Simulation summary

1. cubic SrNbO3 [Pm-3m], under 20 GPa pressure: r2SCAN DOS near E_F (about ±0.2 eV) 0.211 states/eV per atom
2. tetragonal perovskite barium metatitanate, -0.5% biaxial strain parallel to (100): WC calculated energy band gap 1.76 eV; vs measured: BaTiO3 (P4mm): band gap = 3.2 eV (undoped)
3. tetragonal KInTe2 [I4/mcm], +4.5% biaxial strain parallel to (110): HSE06@PBE calculated minimum direct band gap 1.941 eV
4. rhombohedral BaMgS2 [R-3m]: MACE-MPA-0 (machine-learned potential) (remark: without LO-TO splitting) ω_max(Γ) 258 cm^-1
5. hexagonal molybdenum monophosphide [P-6m2]: LDA E_form -0.79 eV atom⁻¹
6. tetragonal AuIn4 [I4/mmm], lattice fixed to that of CuIn4: PBE calculated energy band gap 0.00 eV
7. cubic BaSrHfTiO6 [F-43m]: MACE-MPA-0+D3(BJ) (machine-learned potential) mean atomic volume 13.3 Å3/atom
8. orthorhombic Mn2Co [Fmmm]: r2SCAN (remark: doubtful: it includes the strain energy of another functional's geometry) E_form 0.29 eV atom⁻¹
9. rock-salt ScS [Fm-3m], -1% biaxial strain in the (001) plane: MACE-MPA-0 (machine-learned potential) (remark: without LO-TO splitting) ω_max(Γ) 306 cm^-1
10. tetragonal LaNi2P2 [I4/mmm], -1% uniaxial deformation along [110]: PBE avg. transverse strain ε_T 0.339 %
11. tetragonal lead(II) zirconate [P4mm]: HSE06@PBE calculated energy band gap 3.20 eV
12. fluorite-type cobalt disilicide [Fm-3m], +1.5% biaxial strain parallel to (001): PBE (remark: without LO-TO splitting) ω_max(Γ) 341 cm^-1
13. Ga3AlN4 [P3m1], +2.4% biaxial strain in the (10-10) plane, other dimensions held: PET-OMat-S (machine-learned potential) strain energy per atom 16.72 meV per atom, average in-plane normal stress (+ tensile, − compressive) 9.263 GPa
14. CdI2-type hafnium(IV) selenide, -3% biaxial strain parallel to (0001): PBE+D3(BJ) strain energy per atom 20.91 meV per atom, average in-plane normal stress (+ tensile, − compressive) -4.216 GPa
15. YC2 [P6/mmm], on the lattice of YB2: PBEsol mean distance to the closest neighbouring atom 2.156 Å, ⟨d_NN⟩ (C site, 3-fold coordination) 1.890 Å
16. wurtzite SiGe [P63mc]: GFN1-xTB (tight binding) (remark: without LO-TO splitting) ω_max(Γ) 333 cm^-1; vs measured: Si0.5Ge0.5 (diamond-type random alloy, Fd-3m): highest zone-centre phonon = 490 cm⁻¹ (film, 300 K, Raman scattering)
17. trigonal SiGe3 [P3m1]: PET-OMAD-S (machine-learned potential) E_form 0.01 eV atom⁻¹
18. CSi3 [R3m]: GFN1-xTB (tight binding) lowest optical phonon frequency at Γ (imaginary shown as negative) 133.6 cm^-1
19. Zr2NbV2Re [C2/m], +1.5% biaxial strain in the (010) plane: PBE mean atomic volume 18.0 Å3/atom
20. tetragonal Fe2CoPt [P4mm]: revTPSS (remark: doubtful: it includes the strain energy of another functional's geometry) E_form -0.12 eV atom⁻¹
21. monoclinic Ta5ZrC3Si3 [Cm]: SevenNet-0 (machine-learned potential) lowest optical phonon frequency at Γ (imaginary shown as negative) 71.62 cm^-1
22. hexagonal GST147, -1% biaxial strain parallel to (0001): rev-vdW-DF2 strain component in the direction normal to (0001) 1.096 %
23. hexagonal BiPd [P63/mmc]: PBEsol DOS near E_F (about ±0.2 eV) 0.490 states/eV per atom, mean Fermi velocity ⟨v_F⟩ 8.263 10⁵ m/s
24. alpha-Na2MgPb: PBE calculated energy band gap 0.00 eV; vs measured: band gap = 0 eV (metallic, no gap)